Crystal, Space group, System, Method, Remark, Result, expt.
Ga4YCa (0001) surface, P6/mmm, -, DFT (r2SCAN), -, non-dissociative N2 adsorption energy with the r2SCAN functional -1.06 eV, -
PtHo2, I4/mcm, -, DFT (r2SCAN), -, bulk modulus 82 GPa, -
Pd5Ni6Ge6, Cmm2, -, DFT (r2SCAN), -, modulus of rigidity 50 GPa; E-modulus 136 GPa, -
CoS2C2N2, C2/m, -, r2SCAN+rVV10, -, atomic volume 15 A^3/atom, "volume 16.55 Å³/atom (2 K, diffraction)"
VCr2BO6 (111) surface, P21/c, -, DFT (r2SCAN), may be polar, γ_surf 1.7 J/m2, -
GaNi3Mn2 (11-21) surface, P63/mmc, -, DFT (r2SCAN), -, γ_surf 2.0 J/m2, -
ordered CdTe0.5S0.5, P-4m2, -, "the study of doping limits (r2SCAN+rVV10, against HSE06's band edges)", -, p-type Fermi level limit above E_v -0.16 eV; n-type doping limit below the CBM -0.66 eV, -
Fe5As4, I4/m, -, DFT (r2SCAN), -, maximum local moment m_max 2.98 μ_B; saturation magnetization 1.00 T; magnitude of the spin polarisation P at the Fermi energy 12 %; magnetic energy difference ΔE = E_other − E_FM (lowest-energy other order) 6.3 meV per magnetic atom, -
Ta3Nb4C7, P63/m, -, DFT (r2SCAN), -, ρ 10.61 g/cm³; energy above the convex hull of competing phases 3 meV atom⁻¹; E_coh per atom 8.03 eV atom⁻¹; total density of states (TDOS) at E_F 0.18 per eV per atom, -
SrNa2TeI2, Pmmn, -, "r2SCAN+rVV10, without spin-orbit coupling, averaged at 300 K, over all directions", -, ⟨m_h*⟩ 0.94 m_0, -
Ba4Sb2Te, Cc, neutral Te vacancy defect, r2SCAN+rVV10, -, total magnetic moment change ΔM upon vacancy formation 0.00 μ_B, -
Mg2Sr2Li2SiTeSe2, P-3m1, -, DFT (r2SCAN), -, ρ 3.57 g/cm³; energy above the convex hull of competing phases 50 meV atom⁻¹; E_coh per atom 3.54 eV atom⁻¹, -
Ag2Al3C, P-3m1, -, DFT (r2SCAN), -, atomic volume 15 A^3/atom, -
Ru4Ag4O13, R-3m, -, DFT (r2SCAN), the magnetic order is undecided, magnetic moment per atom 0.2 Bohr magnetons per atom, -
CaBaSiO4, P3m1, -, hybrid DFT (HSE06), -, calculated smallest valence-to-conduction band separation at the same k-point 6.09 eV, -
Na2GeTeO6, R3, -, DFT (r2SCAN), -, magnetic moment per atom 0.0 Bohr magnetons per atom, -
Cu4Bi2Sb2O4S5, I4/mmm, -, r2SCAN+rVV10, -, ρ 6.84 g/cm³; energy above the convex hull of competing phases 110 meV atom⁻¹; E_coh per atom 3.85 eV atom⁻¹; total density of states (TDOS) at E_F 0.32 per eV per atom, -
Al2Be2CaN4, P4/m, -, DD-r2SCANH, -, calculated bandgap 4.9 eV, -
Ba7BiCu4Ir4O24, P1, -, r2SCAN+U, the magnetic order is undecided, maximum local moment m_max 1.11 μ_B; saturation magnetization 0.00 T; magnetic energy difference ΔE = E_other − E_FM (lowest-energy other order) -8 meV per magnetic atom, -
Tl8Ge5O14, R-3c, -, hybrid DFT (HSE06), -, atomic volume 20 A^3/atom, -
CuPt6Ni2Ti3, P4/mmm, -, DFT (r2SCAN), the magnetic order is undecided, maximum local moment m_max 0.23 μ_B; saturation magnetization 0.04 T; magnitude of the spin polarisation P at the Fermi energy 53 %; magnetic energy difference ΔE = E_other − E_FM (lowest-energy other order) 1 meV per magnetic atom, -
AgAu2Al3O6, Cmcm, -, DFT (r2SCAN), -, bulk modulus 186 GPa, -
WTaZr2C4, P63/mmc, -, DFT (r2SCAN), -, ρ 10.57 g/cm³; energy above the convex hull of competing phases 33 meV atom⁻¹; E_coh per atom 7.94 eV atom⁻¹; total density of states (TDOS) at E_F 0.24 per eV per atom, -
ordered PbW0.5Mo0.5O4, I-4, -, r2SCAN+rVV10, -, enthalpy of formation -2.1 eV atom⁻¹, -